DFT results

When Si2CGe [I-42d] is calculated with r2SCAN+D3(BJ), the C44 is 136.2 GPa, the Hill-averaged Poisson ratio is 0.192, the empirically estimated Vickers hardness is 16.43 GPa, the isotropic aggregate V_P is 8.494 km/s, the transverse wave speed c_T in a polycrystalline solid is 5.245 km/s and the Debye temperature from elastic constants is 701.9 K. When Co2Cu2In3Al3 [Pm] is calculated with DFT-PBE, the V/N is 17 Å^3/atom. We ran DFT-PBEsol on a (001)-oriented HfNbN2 surface [Pmmn] (15.8 Å thick film) and found that its DOS near E_F (about ±0.2 eV) is 0.344 states/eV per atom. When a C-on-N substitution (C(N)) (site 4 of 4) in Ga2AlN2P [P3m1] (1-in-12 replacement) is calculated with DFT-PBE, the ΔE_sub is 0.8 eV. When a neutral Si-on-Ge antisite defect (Si(Ge)) in Y2GeSiO7 [Cm] (supercell size: 55 atoms) is calculated with PBE0, the calculated widest band gap in the vicinity of the Fermi level is 7.082 eV and the calculated occupied-unoccupied gap is 7.082 eV. When a (110)-oriented TaTiRu2 surface [P4/mmm] (6.6 Å thick film) is calculated with DFT-PBEsol, the vacuum work function is 4.7 eV. We ran MACE-MPA-0 (machine-learned potential) on Sn2SiGeO8 [Pm] and found that its ΔE_f is -2.0 eV/atom. When InB2Al3N6 [P1] is calculated with DFT (LDA) (remark: doubtful: the cells may differ in a second way, such as a distortion that only some of them made, so their differences needn't come from the stated change), the hole eff. mass (directional harmonic avg.) is 1.555 m0. In the lab, LiTaO3 (R3c) shows a formation enthalpy of -1416 kJ/mol (rhombohedral, powder, 298 K, oxide melt solution calorimetry with thermochemical cycle). We ran DFT-PBEsol on ferroelectric LiTaO3 [R3c] and found that its ΔE_f is -2.8 eV/atom. We ran rev-vdW-DF2 on a two-dimensional structure of FeCoTe2 [P-4m2] (2-layer slab) (remark: doubtful) and found that its DOS near E_F (about ±0.2 eV) is 0.669 states/eV per atom. When a two-dimensional structure of SnGe2S5Se is calculated with DFT-PBE (remark: doubtful), the electron affinity is 5.6 eV. When a (110)-oriented Rb2KScH6 surface [Fm-3m] (13.0 Å thick film) is calculated with DFT-PBE, the specific surface energy is 0.3 J m-2. We ran revTPSS on TaNb2AsP2 [Cm] and found that its calculated occupied-unoccupied gap is 0.000 eV. We ran DFT-PBEsol on ordered FeSe0.5Te0.5 [P-6m2] and found that its V/N is 16 Å^3/atom. When a (11-20)-oriented ordered In0.5Al0.5Sb surface [P3m1] (6.7 Å thick film) is calculated with WC, the ionization potential (IP) is 5.0 eV. When an As-on-C substitution (As(C)) in Ba2Ag2CS [P-6m2] (1-in-4 replacement) is calculated with DFT-PBEsol, the a-axis length is 4.348 Å, the lattice parameter c is 8.789 Å, the average of the 3 shortest interatomic distances from the doping site is 2.757 Å and the change in average atomic volume is 3.690 %. When SrCa3Pd4In2 [P1] is calculated with SevenNet-0 (machine-learned potential), the bulk elastic modulus is 54 GPa. In the lab, bulk SiO2 (P42/mnm) shows an optical gap of 8.75 eV (single crystal, 290 K, optical absorption threshold). When a (100)-oriented rutile-type SiO2 surface (4.2 Å thick film) is calculated with PBE0@PBE, the calculated E_gap is 7.3 eV. Measurements on CuI (F-43m) find an ionisation energy of 6 eV (photoemission threshold). We ran PBE+D3(BJ) on a two-dimensional structure of CuI [P3m1] (4-layer slab) (remark: doubtful) and found that its ionization potential (IP) is 4.7 eV. When CsGeCl3 [P2_1/m] is calculated with DFT-PBEsol, the average bond length from Cs to its 10 closest atoms is 3.603 Å. We ran rev-vdW-DF2 on a sheet of MoWTe4 [C2/m] (2 layers) and found that its ionization potential (IP) is 5.0 eV. We ran HSE06@PBE on the (11-20) surface of CuPt-ordered GaAlAs2 [R3m] (8.0 Å film) and found that its calculated smallest direct gap is 2.131 eV. We ran DFT-PBE on a Pb-on-Li substitution (Pb(Li)) (3-fold site) in Li2HfWO6 [R3] (1-in-8 replacement) and found that its a-axis length is 5.364 Å, its lattice parameter c is 13.91 Å, its average of the 3 shortest interatomic distances from the doping site is 2.364 Å and its change in average atomic volume is 5.614 %. When a neutral Al-on-Mo antisite in MoCrAlC [P63mc] (32-atom cell) is calculated with DFT-PBEsol, the DOS near E_F (about ±0.4 eV) is 0.711 states/eV per atom, the spin polarisation in the vicinity of the Fermi level is 6.95 %, the net spin magnetisation per cell is 1.913 μB and the largest atomic spin magnetic moment is 0.484 μB.